## trigonal Zr4Si2CN [#164], -1.5% isotropic strain within the (0001) plane
MACE-MPA-0 (machine-learned potential) results
volume: 15.7 Å³ per atom

## monoclinic AuAgFr2S2 [#12]
PET-MAD-S 1.6 (machine-learned potential) results
volume: 36.1 Å³ per atom

## tetragonal AlGa2MgLa [#119]
r2SCAN results
volume: 21.4 Å³ per atom

## tetragonal Sn2ZnCa3 [#123]
BEEF-vdW results
volume: 28.1 Å³ per atom

## weberite-type TaLa3O7 [#63], ε_[100] = +0.5%, uniaxial
r2SCAN+D3(BJ)+SOC results
volume: 14.9 Å³ per atom

## cubic TaScCa2O6 [#225]
LDA results
volume: 12.5 Å³ per atom

## orthorhombic Sn2S3Se [#31]
HSE06+D3(BJ) results
volume: 22.6 Å³ per atom

## CrB-type NiB
SCAN results
volume: 7.8 Å³ per atom
measured: volume = 8.02 Å³/atom (diffraction)

## tetragonal AlGaPbS4 [#125]
LDA results
volume: 21.9 Å³ per atom

## monoclinic W4S7Se [#8]
optPBE-vdW results
volume: 19.3 Å³ per atom

## monoclinic SnTiSr4O8 [#12]
r2SCAN+D3(BJ)-ATM results
volume: 14.1 Å³ per atom

## Sc2RuAl [P4/mmm], at 1.5 GPa
MS-B86bl results
volume: 17.9 Å³ per atom

## tetragonal La3O4Br [#123]
PBEsol results
volume: 19.4 Å³ per atom

## rhombohedral BiLaMg2O6 [#148]
AM05 results
volume: 14.3 Å³ per atom

## Ag2In2SeSTe2 [P1]
HSE06 results
volume: 30.1 Å³ per atom

## tetragonal Ru2MnHf [#123]
PBEsol results
volume: 14.8 Å³ per atom